r²SCAN run on PtZrSi (P6₃mc, #186), (101̄0) slab, 7.3-Å-thick slab finished: work function = 4.90 eV
LDA run on HgCd₂SSe₂ (P3m1, #156), (112̄0) slab, 4.3-Å-thick slab finished: electron affinity χ = 4.04 eV
HSE06 run on spinel zinc gallium oxide, Se-on-O substitution, on 1 of 16 sublattice sites finished: calculated widest band gap in the vicinity of the Fermi level = 2.475 eV, calculated occupied-unoccupied gap = 2.475 eV
PBEsol+D3 run on Al₅InAs₆ (R3, #146), neutral In self-interstitial, 24-atom supercell, elemental reference states (remark: doubtful: it includes the strain energy of another functional's geometry) finished: formation enthalpy = 3.15 eV
HSE06 run on SnNiPd, (010) surface slab, thickness: approx. 9 Å, indexing: ordered cell, substitution: Ag for outermost Pd finished: calculated band gap Eg = 0.00 eV
TPSS run on Ba2SeH2 (P-3m1) finished: directionally averaged hole effective mass (harmonic mean) = 0.702 m0
PBEsol run on Ca2RuZn6 (P-3m1), (0001) surface, 11.6 Å film finished: E_surf = 0.93 J m-2
HSE06 run on AgCsC₂ (P4₂/mmc, #131), neutral H at an interstitial site, supercell size: 32 atoms finished: calculated widest band gap in the vicinity of the Fermi level = 2.318 eV, calculated occupied-unoccupied gap = 1.178 eV, M_tot per cell = 1 Bohr magnetons, maximum atom-resolved spin moment = 0.224 Bohr magnetons
TASK run on Cu₅Pd₄ (Immm, #71) finished: density of states within about 0.2 eV of the Fermi energy = 0.390 states/eV per atom
r²SCAN run on Ta2Nb4C3N3 (P-3m1), neutral C interstitial, 48-atom cell finished: greatest distance moved by any host atom = 1.105 Å
PBEsol run on silver(I) sulfite (P2₁/c, #14), (001) slab, 9.4-Å-thick slab finished: electron affinity χ = 3.41 eV
mBJ run on 2H-barium nickel trioxide (P6₃/mmc, #194) finished: calculated widest band gap in the vicinity of the Fermi level = 2.714 eV, calculated occupied-unoccupied gap = 2.714 eV
LDA run on Zn₃Mg₃Se₄Te₂ (P3m1, #156), As-on-Te substitution (site 1 of 2), on 1 of 6 sublattice sites (remark: doubtful) finished: M_tot per cell = 0.336 Bohr magnetons, maximum atom-resolved spin moment = 0.114 Bohr magnetons
r2SCAN+D3(BJ) run on WV₈ (I4/mmm, #139), (101) slab, 11.3-Å-thick slab finished: work function = 3.91 eV
PBEsol run on rock salt lanthanum mononitride (Fm3̄m, #225) finished: mean atomic volume = 18.0 Å3/atom; vs experiment: volume = 18.62 Å³/atom (diffraction)
r2SCAN+D3(BJ)-ATM run on Ti2NbMo5 (I4/mmm), neutral Nb-on-Mo antisite (next to 8 Mo), 32-atom cell, from the pure elements finished: formation enthalpy = 0.06 eV
r²SCAN run on Ga₆P₅As (P31m, #157), Ge-on-P substitution (site 1 of 2), on 1 of 15 sublattice sites finished: calculated widest band gap in the vicinity of the Fermi level = 1.401 eV, calculated occupied-unoccupied gap = 0.000 eV
LDA+SOC run on ULi₂N₂ (P3̄m1, #164) finished: calculated band gap Eg = 0.00 eV
MACE-MPA-0 (machine-learned potential) run on MnCo2Sn (Fm-3m), As substituting for Mn, 1 in 8 finished: energy of substitution = 0.96 eV
vdW-DF3-opt1 run on Ga₂Zr₂Hf (P4/mbm, #127), Sn-on-Ga substitution, on 1 of 12 sublattice sites finished: density of states within about 0.4 eV of the Fermi energy = 1.005 states/eV per atom
HSE06 run on AlGeP (P3m1, #156) finished: calculated band gap Eg = 1.33 eV
HSE06 run on InMn (P4/mmm, #123) finished: magnetization M = 2.16 μB/atom
LDA run on SnAl₂CdO₆ (R3, #146), neutral Cd-site vacancy, 40-atom supercell, elemental reference states (remark: doubtful: it includes the strain energy of another functional's geometry) finished: formation enthalpy = 5.52 eV
HSE06 run on HfZr3VN5 (I4mm) (remark: not the ground state) finished: magnetization M = 0.25 μB/atom